First-principles data

Calculations on lead magnesium tin sulfide (PbMgSn2S4) in Cmmm, No. 65 (on the lattice of PbMgSn2Se4) with DFT-r2SCAN yield an avg. NN distance r_NN of 2.895 Å and a mean distance between the sulfur site and the 6 closest atoms of 2.970 Å. Calculations on nickel bismuth fluoride (NiBiF5) in C2/c, No. 15 (spins up-down-up-down) with LDA+U yield a net magnetic moment μ of 0.0 μB/atom. Measurements on unstrained TiSe2 (P-3m1) find a volume of 21.80 Å³/atom (diffraction). Calculations on titanium selenide (TiSe2) in P6_3mc, No. 186 (+0.8% biaxial strain in the (0001) plane) with rev-vdW-DF2 yield a cell volume per atom of 22 Å³/atom. With DFT-PBEsol, we obtain for CeScNi2Bi2 intermetallic in P-4m2, No. 115 (on the lattice of LaCeNi2Bi2) an avg. NN distance r_NN of 2.831 Å and a mean distance between the scandium site and the 4 closest atoms of 2.809 Å. Calculations on C2 N2 S3 in Pnma, No. 62 with GW (G0W0@PBEsol) yield a calculated energy gap of 5.0 eV. With DFT-r2SCAN, we obtain for TaIr3Ga2 intermetallic in P4/mmm, No. 123 (at 5 GPa) a D(E) averaged from about 0.2 eV below to about 0.2 eV above E_F of 0.252 states/eV per atom, a G_H of 128.1 GPa, a VRH-averaged elastic modulus E of 335.1 GPa, a C12 of 168.4 GPa, a C13 of 219.7 GPa and a C33 of 425.3 GPa. Calculations on Ag2 Cd1 S2 Se1 Sn1 Te1 in Cm, No. 8 (-1.2% uniaxial strain along [010]) with PET-MAD-S 1.6+D3(BJ) (machine-learned potential) yield a strain energy of 0.500 meV per atom and a uniaxial stress σ (positive in tension) of -0.476 GPa. Calculations on Ag2 Bi2 O4 Se2 Zr1 in I4/mmm, No. 139 (+1.5% biaxial strain in the (001) plane, other dimensions held) with DFT-HSE06 yield a calculated minimum direct band gap of 1.677 eV and an optical transition energy (median) of 4.909 eV. Experiment gives Ca2In (Pnma) a volume of 32.53 Å³/atom (diffraction). With DFT-HSE06, we obtain for Ca2In in P-62m a cell volume per atom of 34 Å³/atom. Calculations on Rh2Al3 in Fddd with OFR2 (remark: doubtful: it includes the strain energy of another functional's geometry) yield an E_form of -0.8 eV/atom. Calculations on Zr2MnIr2NiAl2 in P-4m2 with DFT (LDA) yield a D(E) averaged from about 0.2 eV below to about 0.2 eV above E_F of 0.540 states/eV per atom. Calculations on MnPdNi6 intermetallic in P-6m2, No. 187 with DFT-r2SCAN yield a net magnetic moment μ of 1.1 μB/atom. Calculations on Cl6 Mg1 Si1 in R-3, No. 148 with DFT-HSE06 yield an E_form of -1.3 eV/atom. Calculations on Co2ZnSn4 intermetallic in R-3m, No. 166 with DFT-r2SCAN yield a calculated energy gap of 0.0 eV. With DFT-HSE06, we obtain for rubidium manganese iodide (Rb2MnI6) in Fm-3m, No. 225 (on the lattice of K2MnI6) a calculated energy gap of 0.0 eV. Calculations on sodium gold iodide (NaAuI6) in P-1, No. 2 with DFT-HSE06 yield an elastic Debye temperature θ_D of 71.61 K. Calculations on Pt3 Se4 Te2 in Cm, No. 8 with DFT (LDA) yield a D(E) averaged from about 0.2 eV below to about 0.2 eV above E_F of 0.333 states/eV per atom. Calculations on Ni2Cu7 intermetallic in P-31m, No. 162 with PBEsol+SOC yield a D(E) averaged from about 0.2 eV below to about 0.2 eV above E_F of 0.519 states/eV per atom. As measured, unstrained BaMoO4 (scheelite, I41/a) has an optical gap of 4.47 eV (powder, ball-milled 30 min at 850 rpm, crystallite size 27 nm, UV-Vis absorption). With DFT-PBEsol, we obtain for tetragonal BaMoO4 (+3% biaxial strain in the (001) plane, other dimensions held) a calculated energy gap of 4.0 eV. With DFT-r2SCAN, we obtain for YNiAlGa in Cmc21 an elastic Debye temperature θ_D of 407.7 K. Calculations on titanium molybdenum tantalum silicide (TiMo2TaSi4) in Pmm2, No. 25 (-1.2% biaxial strain in the (100) plane) with vdW-DF3-opt1 (remark: doubtful) yield a D(E) averaged from about 0.2 eV below to about 0.2 eV above E_F of 0.444 states/eV per atom. With AM05, we obtain for CuAuBiSn2 intermetallic in P3m1, No. 156 a cell volume per atom of 23 Å³/atom. Calculations on Ag6Cu intermetallic in C2/m, No. 12 with DFT-r2SCAN yield an a-axis lattice constant of 12.10 Å, a cell parameter along the b axis of 2.907 Å, a unit-cell edge length c of 6.999 Å, a mass density of 10.20 g/cm^3, an avg. NN distance r_NN of 2.773 Å and a conventional-cell β of 109.9 °. With MACE-MPA-0 (machine-learned potential), we obtain for barium potassium nickel fluoride (BaKNiF6) in P312, No. 149 a cell volume per atom of 19 Å³/atom. Calculations on titanium zirconium chromium nitride (TiZr2CrN4) in R3m, No. 160 with DFT-PBEsol yield a D(E) averaged from about 0.2 eV below to about 0.2 eV above E_F of 0.313 states/eV per atom, a spin polarisation near the Fermi level of -20.23 % and a max. atomic spin moment m_s of 1.900 μ_B. Calculations on Zr2CrAu intermetallic in P4/mmm, No. 123 (on the lattice of Zr2MoAu) with DFT-HSE06 yield a D(E) averaged from about 0.2 eV below to about 0.2 eV above E_F of 0.521 states/eV per atom and an average v_F of 5.594 10⁵ m/s. With DFT-PBEsol, we obtain for rubidium lithium bismuth chloride (RbLi2BiCl6) in R-3, No. 148 a G_H of 7.58 GPa, a VRH-averaged elastic modulus E of 19.50 GPa, a C11 of 31.73 GPa, a C12 of 10.67 GPa and a C13 of 7.77 GPa. With SCAN, we obtain for ordered In0.2Al0.8As0.8Sb0.2 in R3m, No. 160 (+1% biaxial strain in the (0001) plane) a calculated energy gap of 0.9 eV. Calculations on bismuth niobium oxide (BiNbO4) in Cmc2_1, No. 36 (+2% uniaxial strain along [010]) with DFT-PBEsol yield an electron effective mass m* of 0.83 m₀. Calculations on La3NbO7 in Pnma (+2.4% biaxial strain in the (100) plane) with optPBE-vdW (remark: doubtful) yield an electron effective mass m* of 1.54 m₀. Experiment gives TaS2 (Fmm2) a volume of 35.06 Å³/atom (diffraction). Calculations on 1T-TaS2 with r²SCAN+D3(BJ) yield a cell volume per atom of 19 Å³/atom. Calculations on TiNiCu2 intermetallic in P2_1/m, No. 11 with DFT (LDA) (remark: doubtful: it includes the strain energy of another functional's geometry) yield an E_form of -0.2 eV/atom.